Computed values

DFT (PBEsol) gives MoZrN2 (P-6m2, hexagonal) a length of lattice vector a of 3.623 angstrom and a c of 4.419 angstrom.
DFT (PBEsol) gives ZnGeN2 (R-3m, rhombohedral) a length of lattice vector a of 2.956 angstrom, a c of 15.07 angstrom, a ρ_calc of 7.249 g cm⁻³, an average nearest-neighbor distance of 2.078 angstrom and a Ge–neighbour distance averaged over the 6 closest atoms of 2.033 angstrom.
PBE+D3(BJ) predicts that Mo2SSe3 (P3m1) has a length of lattice vector a of 3.242 angstrom and a c of 12.54 angstrom.
DFT (PBEsol) predicts that Au substituting for Ni (site 3 of 3) in Fe2Co3Ni3 (Pmmm) (1 in 12) has a length of lattice vector a of 3.493 angstrom, a length of lattice vector b of 3.499 angstrom, a c of 7.076 angstrom, an average bond length at the dopant site (12 nearest neighbors) of 2.555 angstrom and a per-atom volume change ΔV/V0 of 2.106 %.
DFT (PBE) gives N incorporated on the O sublattice in hexagonal GeO2 (1 of 18 replaced) a length of lattice vector a of 5.078 angstrom, a c of 5.767 angstrom, an average bond length at the dopant site (2 nearest neighbors) of 1.853 angstrom and a per-atom volume change ΔV/V0 of 0.441 %.
PBE+D3(BJ) predicts that Pb incorporated on the Ga sublattice in GaSbTe3 (R3m, rhombohedral) (14.3% Pb doping) has a length of lattice vector a of 4.154 angstrom, a c of 29.02 angstrom, an average bond length at the dopant site (6 nearest neighbors) of 3.105 angstrom and a per-atom volume change ΔV/V0 of 1.939 %.
DFT (PBEsol) gives Pt incorporated on the Ni sublattice in CsCl-type MnNi (6.25% Pt doping) a length of lattice vector a of 2.884 angstrom, an average bond length at the dopant site (8 nearest neighbors) of 2.562 angstrom and a per-atom volume change ΔV/V0 of 1.494 %.
DFT (PBE) predicts that kesterite SnZnCu2Se4 (I-4, tetragonal) has a length of lattice vector a of 5.769 angstrom and a c of 11.53 angstrom. When it is measured, a = 5.685, c = 11.329 Å.
DFT (r2SCAN) gives wilkmanite (Ni3Se4) a length of lattice vector a of 12.07 angstrom, a length of lattice vector b of 3.626 angstrom and a c of 6.145 angstrom. In the lab, it shows a = 12.15 Å (powder, diffraction, on the paper's own axes).
DFT (PBEsol) gives B20 SnRh a length of lattice vector a of 5.137 angstrom, a ρ_calc of 10.86 g cm⁻³, an average nearest-neighbor distance of 2.689 angstrom and a minimum interatomic distance of 2.689 angstrom. When SnRh (P213) is measured, a = 5.122 Å.
PBE+D3(BJ) predicts that Cl incorporated on the Te sublattice (site 4 of 4) in ordered In0.25Ga0.75Te (P3m1, trigonal) (doped with 25% chlorine and biaxially strained by +2% in the (0001) plane) has a length of lattice vector a of 4.216 angstrom, a c of 15.78 angstrom, an average bond length at the dopant site (3 nearest neighbors) of 2.563 angstrom and a per-atom volume change ΔV/V0 of -4.370 %.
PBE+D3(BJ) gives vanadium incorporated on the W sublattice in WNbSe2Te2 (P3m1, trigonal) (1 of 4 replaced) a length of lattice vector a of 3.462 angstrom, a c of 13.02 angstrom, an average bond length at the dopant site (6 nearest neighbors) of 2.597 angstrom and a per-atom volume change ΔV/V0 of -0.282 %.
rev-vdW-DF2 predicts that NbSSe (P-3m1, trigonal) has a length of lattice vector a of 3.388 angstrom and a c of 12.24 angstrom.
DFT (PBEsol) gives 4H-ZnS a length of lattice vector a of 3.784 angstrom, a c of 12.39 angstrom, a ρ_calc of 4.214 g cm⁻³, an average nearest-neighbor distance of 2.318 angstrom and a minimum interatomic distance of 2.318 angstrom. In the lab, it shows a = 3.82, c = 12.48 Å (4H). In the lab, ZnS (phase not stated) shows a density of 4.087 g/cm³ (298 K).
PBE+D3(BJ) gives P incorporated on the Se sublattice (site 1 of 2) in 3R-MoSe2 ((0001)-oriented, in-plane biaxial strain of -0.75%, 1 of 24 sites doped) a length of lattice vector a of 3.259 angstrom, a c of 18.70 angstrom, an average bond length at the dopant site (3 nearest neighbors) of 2.416 angstrom and a per-atom volume change ΔV/V0 of -1.985 %.
rev-vdW-DF2 predicts that Sb incorporated on the Te sublattice (site 2 of 4) in GeBi4Te7 (P-3m1, trigonal) (1 of 21 replaced) has a length of lattice vector a of 4.378 angstrom, a c of 23.80 angstrom, an average bond length at the dopant site (6 nearest neighbors) of 3.185 angstrom and a per-atom volume change ΔV/V0 of -0.831 %.
DFT (r2SCAN) predicts that ordered Ge0.375Si0.625 (Cmm2, orthorhombic) has a length of lattice vector a of 7.802 angstrom, a length of lattice vector b of 7.807 angstrom and a c of 5.517 angstrom.
DFT (LDA) predicts that NiK2As2 (Cmcm, orthorhombic) has a length of lattice vector a of 6.389 angstrom, a length of lattice vector b of 13.51 angstrom, a c of 5.600 angstrom, a ρ_calc of 3.940 g cm⁻³, an average nearest-neighbor distance of 2.668 angstrom and a minimum interatomic distance of 2.311 angstrom. Experiment gives NiK2As2 (Cmcm) a = 6.606, b = 13.867, c = 5.745 Å (diffraction, on the paper's own axes).
DFT (LDA) gives a nanosheet of FeS a length of lattice vector a of 3.519 angstrom and a thickness excluding van der Waals radii of 2.411 angstrom.
DFT (r2SCAN) gives SrSnS2 (P21/c) a length of lattice vector a of 5.977 angstrom, a length of lattice vector b of 11.89 angstrom, a c of 6.026 angstrom, a ρ_calc of 4.209 g cm⁻³, an average nearest-neighbor distance of 2.700 angstrom and a lattice angle β of the conventional cell of 94.86 °.
DFT (PBE) predicts that SnGe3 (Pmn21) has a length of lattice vector a of 4.214 angstrom, a length of lattice vector b of 6.956 angstrom, a c of 7.313 angstrom, a ρ_calc of 5.215 g cm⁻³, an average nearest-neighbor distance of 2.536 angstrom and a d_min (non-H atoms only) of 2.491 angstrom.
DFT (PBE) gives N incorporated on the C sublattice (site 2 of 3) in 6H-SiC (4.17% N doping) a length of lattice vector a of 3.091 angstrom, a c of 15.16 angstrom, an average bond length at the dopant site (4 nearest neighbors) of 1.929 angstrom and a per-atom volume change ΔV/V0 of -0.440 %.
DFT (r2SCAN) predicts that Sb substituting for As in In2Ga2P3As (Cmm2) (1 in 4) has a length of lattice vector a of 8.100 angstrom, a length of lattice vector b of 8.136 angstrom, a c of 5.797 angstrom, an average bond length at the dopant site (4 nearest neighbors) of 2.662 angstrom and a per-atom volume change ΔV/V0 of 1.488 %.
DFT (PBE) predicts that Al incorporated on the Si sublattice in ordered Sn0.125Ge0.75Si0.125 (P3m1, trigonal) (1 of 4 replaced) has a length of lattice vector a of 4.119 angstrom, a c of 13.61 angstrom, an average bond length at the dopant site (4 nearest neighbors) of 2.501 angstrom and a per-atom volume change ΔV/V0 of 0.305 %.
DFT (PBEsol) gives AlGa2InO6 (Cm, monoclinic) a length of lattice vector a of 12.41 angstrom, a length of lattice vector b of 3.095 angstrom and a c of 5.918 angstrom.
DFT (PBE) predicts that Sn incorporated on the Sb sublattice (next to 2 Se and 4 Te) in a sheet of ordered Sb2Se0.5Te2.5 (1 of 8 replaced) has a length of lattice vector a of 4.273 angstrom, a length of lattice vector b of 7.382 angstrom, a thickness excluding van der Waals radii of 7.414 angstrom, an average bond length at the dopant site (6 nearest neighbors) of 3.047 angstrom and a relative variation of the area per atom of 0.071 %.
DFT (PBE) predicts that Zn incorporated on the Ni sublattice in Fe4NiCo3 (Im-3m, cubic) (1 of 4 replaced) has a length of lattice vector a of 5.703 angstrom, an average bond length at the dopant site (8 nearest neighbors) of 2.498 angstrom and a per-atom volume change ΔV/V0 of 0.465 %.
DFT (r2SCAN) gives ordered AlP0.5As0.5 (P3m1, trigonal) a length of lattice vector a of 3.932 angstrom, a c of 6.467 angstrom, a ρ_calc of 3.066 g cm⁻³, an average nearest-neighbor distance of 2.395 angstrom and a P–neighbour distance averaged over the 4 closest atoms of 2.390 angstrom.
DFT (PBEsol) gives Br incorporated on the Te sublattice in Cu2Mg3As2Te (P4/mmm, tetragonal) (1 of 4 replaced) a length of lattice vector a of 3.984 angstrom, a c of 9.327 angstrom, an average bond length at the dopant site (6 nearest neighbors) of 2.817 angstrom and a per-atom volume change ΔV/V0 of -1.031 %.
rev-vdW-DF2 predicts that Si incorporated on the Sb sublattice in Ge2SbGaTe5 (P3m1, trigonal) (1 of 4 replaced) has a length of lattice vector a of 4.168 angstrom, a c of 16.76 angstrom, an average bond length at the dopant site (6 nearest neighbors) of 2.953 angstrom and a per-atom volume change ΔV/V0 of -1.298 %.
DFT (PBEsol) predicts that Ag2Pd (C2/m, monoclinic) has a length of lattice vector a of 4.881 angstrom, a length of lattice vector b of 8.465 angstrom, a c of 4.874 angstrom, a ρ_calc of 11.27 g cm⁻³, an average nearest-neighbor distance of 2.809 angstrom and a lattice angle β of the conventional cell of 109.5 °.
DFT (r2SCAN) gives Si5C (P-6m2, hexagonal) a length of lattice vector a of 3.576 angstrom and a c of 18.07 angstrom.